cubic ZnMnFe4O8 in F-43m by r²SCAN+U => largest atomic moment 4.00 μB, magnetisation 1.14 T, lead of parallel spins over the best other order -113 meV per magnetic atom [experimental value: Mn0.5Zn0.5Fe2O4 (alloy, Fd-3m): saturation magnetisation = 0.25 T (ceramic)]
rhombohedral NiGe(BO3)2 in R-3 by r²SCAN+U (remark: the magnetic order is undecided) => largest atomic moment 1.74 μB, magnetisation 0.27 T, lead of parallel spins over the best other order 0.0 meV per magnetic atom
orthorhombic V4Mn3Os in Pmmm by r2SCAN => shear modulus 96 GPa, Young's modulus 227 GPa
CaAl2O4 in P21/m by r²SCAN+rVV10 => bulk modulus 173 GPa
Fe3O4 in Cmcm by r²SCAN+U, by a search for non-collinear orders => net moment with spins free to turn 0.00 μB per formula unit
orthorhombic Y2GaAs in Cmcm by PBEsol => shear modulus 44 GPa, Young's modulus 110 GPa
orthorhombic Mg2GaSbN4 in Pmn21 by HSE06 => calculated least direct gap 2.64 eV
SrSiN2 in Cmce, (010) surface by r2SCAN => surface energy 0.68 J/m²
ScHf4NbSi4 in Pm, (210) surface by r2SCAN => surface energy 2.07 J/m²
cubic In8BiP7 in F-43m by r²SCAN+rVV10 => bulk modulus 64 GPa
Li2SiO3 in Cmc21 by diffusion Monte Carlo on cohesion (with LDA's fixed nodes) => cohesive energy by diffusion Monte Carlo 5.52 eV per atom
ZrMn6GaGe5 in P-6m2, (10-11) surface by r2SCAN => surface energy 1.54 J/m²
δ-manganese orthogermanate(111) surface by r²SCAN+U => surface energy 0.99 J/m²
cubic Laves phase LuCo2 by r2SCAN => volume 14.6 Å³ per atom [experimental value: volume = 15.06 Å³/atom (diffraction)]
rhombohedral CaMn2SnO6 in R3 by r²SCAN+U => density 5.12 g/cm³, energy above competing phases 85 meV/atom
CuTaNbS4 in P3m1 by r2SCAN => density 6.08 g/cm³, energy above competing phases 34 meV/atom, states at Fermi level 0.32 per eV per atom
orthorhombic CeCrN2 in Pnma by r2SCAN => volume 12.2 Å³ per atom
orthorhombic ordered CaSiAs0.5P1.5 in Cmm2 by r2SCAN => volume 24.4 Å³ per atom
Mo3Mn3B8 in Pmm2 by r2SCAN => shear modulus 197 GPa, Young's modulus 475 GPa
monoclinic GaCr5Se8 in C2/m by r2SCAN => formation energy -0.74 eV per atom
trigonal Fe2Co3Ge in P-3m1 by r2SCAN => magnetisation μ0M in r2SCAN 1.83 T
hexagonal LaNi4Ga in P-6m2 by r2SCAN => formation energy -0.37 eV per atom
Hf2Co7 in Fmmm, (012) surface by r2SCAN => work function 4.22 eV
tetragonal RbLiCdTe2 in I-4m2 by HSE06 => calculated band gap 2.28 eV